triclinic C$_4$H$_8$N$_{10}$O$_8$ [#2] / DFT-LDA (remark: doubtful) / orientationally averaged effective hole mass (harmonic average) 7.336 m₀
Y2GaAlN4 [C2/m], -0.5% uniaxial strain along [010] / TASK / orientationally averaged effective hole mass (harmonic average) 0.599 m₀
rhombohedral SiCl$_3$ [#148], under biaxial strain of -2.4% in the (0001) plane, other dimensions fixed / r2SCAN+rVV10 / orientationally averaged effective hole mass (harmonic average) 2.652 m₀
orthorhombic Ba$_2$SnTeS$_6$ [#31] / r²SCAN / orientationally averaged effective hole mass (harmonic average) 0.947 m₀
wurtzite magnesium selenide [#186], under uniaxial strain of -1.5% in the [11-20] direction / GGA-PBEsol / orientationally averaged effective hole mass (harmonic average) 0.549 m₀ / ΔE vs. the undeformed cell 0.786 meV per atom / uniaxial stress (+ tensile, − compressive) -0.635 GPa
monoclinic ordered Mg$_{0.5}$Zn$_{0.5}$O [#12], +3% biaxial strain parallel to (001) / GGA-PBEsol / orientationally averaged effective hole mass (harmonic average) 1.019 m₀ / ΔE vs. the undeformed cell 16.76 meV per atom / ⟨σ$_∥$⟩ (tension positive) 9.218 GPa
Cd5Be3S7Te [Cm] / WC / orientationally averaged effective hole mass (harmonic average) 0.490 m₀
tetragonal SrPbSn$_2$O$_6$ [#125] / LMBJ / orientationally averaged effective hole mass (harmonic average) 1.425 m₀
Sr2LuBiO6 [C2/m], +1.6% biaxial strain in the (010) plane, other dimensions held / GGA-PBEsol (remark: doubtful) / orientationally averaged effective hole mass (harmonic average) 1.322 m₀
tetragonal Ba$_2$CaF$_6$ [#139] / GGA-PBEsol (remark: doubtful) / orientationally averaged effective hole mass (harmonic average) 6.541 m₀
monoclinic PS$_3$F [#7], under biaxial strain of +3.6% in the (100) plane, other dimensions fixed / rev-vdW-DF2 / orientationally averaged effective hole mass (harmonic average) 1.220 m₀ / ΔE vs. the undeformed cell 4.283 meV per atom / ⟨σ$_∥$⟩ (tension positive) 0.740 GPa
tetragonal cadmium telluride [#136] / GLLB-SC / orientationally averaged effective hole mass (harmonic average) 0.252 m₀ [experimental value: CdTe (F-43m): hole mass 0.72 mₑ (of the heavy hole)]